Ca3BN2Br3 in No. 155
functional: PET-MAD-S 1.6 (machine-learned potential)
remark: without LO-TO splitting
highest phonon wavenumber at q = 0 (without LO–TO splitting): 1744 cm-1

Sr2TiVO6 in No. 123, -0.8% biaxial strain in the (100) plane
functional: PBE
calculated E_gap: 0.0 eV

phenacite-type Ge3N4, started as P63
functional: PBE
remark: doubtful: it includes the strain energy of another functional's geometry
ΔHf: 0.0 eV atom⁻¹
observed: Ge3N4 (phase not stated): formation enthalpy -15.7 kcal/mol, or -0.0973 eV/atom (298 K)

ZrGe2SiS8 in No. 12
functional: r2SCAN
remark: doubtful: it includes the strain energy of another functional's geometry
ΔHf: -0.5 eV atom⁻¹

Ta5W2C7 in No. 166, at 5 GPa
functional: r2SCAN
cell volume per atom: 11 Å³/atom

Pb2ZrSnO6 in No. 107
functional: HSE06@PBE
calculated E_gap: 3.4 eV

Y3TiO6 in No. 189, +1.5% biaxial strain in the (0001) plane
functional: LDA
net spin moment: 0.1 μB/atom

WPt in No. 123, -4.5% uniaxial strain along [110]
functional: PET-OMat-S (machine-learned potential)
softest optical mode frequency at q = 0 (negative if unstable): 80.13 cm-1

La2YLuO6 in No. 156, +1% uniaxial strain along [11-20]
functional: revPBE
remark: doubtful
average electron effective mass: 1.77 mₑ

In3Ga2AlN6 in No. 156, +4.5% shear strain between [11-20] and [1-100]
functional: PBE
calculated Eg (direct): 0.389 eV

Ag2SeBr6 in No. 225
functional: HSE06@PBE
calculated E_gap: 1.9 eV

Hf6TaC7 in No. 166
functional: r2SCAN
cell volume per atom: 12 Å³/atom

RuCo in R-3m, +5.4% shear strain between [11-20] and [1-100]
functional: RPBE
remark: not the ground state
net spin moment: 0.7 μB/atom

monoclinic Na2CO3
functional: PET-OMAD-S+D3(BJ) (machine-learned potential)
cell volume per atom: 11 Å³/atom
observed: volume 11.39 Å³/atom (110 K, diffraction)

La2Mn2O7 in No. 227
functional: vdW-DF-cx
calculated E_gap: 0.7 eV

ordered Sn0.2Si0.8C in No. 156
functional: PBEsol
lattice constant a: 3.174 angstrom
cell length c: 13.06 angstrom
mass per unit volume: 4.241 g/cc
mean NN distance: 1.900 angstrom

Pb2ZrTiO6 in P4mm, +0.8% biaxial strain in the (001) plane
functional: SevenNet-l3i5 (machine-learned potential)
cell volume per atom: 14 Å³/atom

HfGeSi2O8 in No. 119
functional: PBEsol
average electron effective mass: 0.38 mₑ

Al
functional: LDA
aggregate shear-wave velocity VS: 3.491 km s⁻¹
Debye temperature (elastic): 463.6 K
observed: transverse speed of sound 3111 m/s, or 3.111 km/s (isotropic, derived from tabulated elastic moduli), Debye temperature 428 K (low-temperature value)

Al4HfZrC5 in No. 160, +1.5% biaxial strain in the (0001) plane
functional: vdW-DF-C09
mean density of states in a window of roughly ±0.4 eV centred on EF: 0.164 states/eV per atom

LuCoC2 in No. 38
functional: PBE
cell volume per atom: 12 Å³/atom

BaSrCoNiO5 in No. 47, -1.5% biaxial strain in the (100) plane
functional: PBE
d_max from Sr to its first coordination shell: 2.748 angstrom
out-of-plane strain normal to (100): 1.375 %

MnFePtPd in No. 47, on the lattice of MnFePtNi
functional: PBEsol
net spin moment: 1.3 μB/atom

ordered Mg0.75Zn0.25O in No. 123
functional: r2SCAN
C33: 303.9 GPa
C44: 138.8 GPa
Poisson's ratio (Hill): 0.224
polycrystalline longitudinal sound velocity: 8.645 km s⁻¹
aggregate shear-wave velocity VS: 5.159 km s⁻¹
Debye temperature (elastic): 806.1 K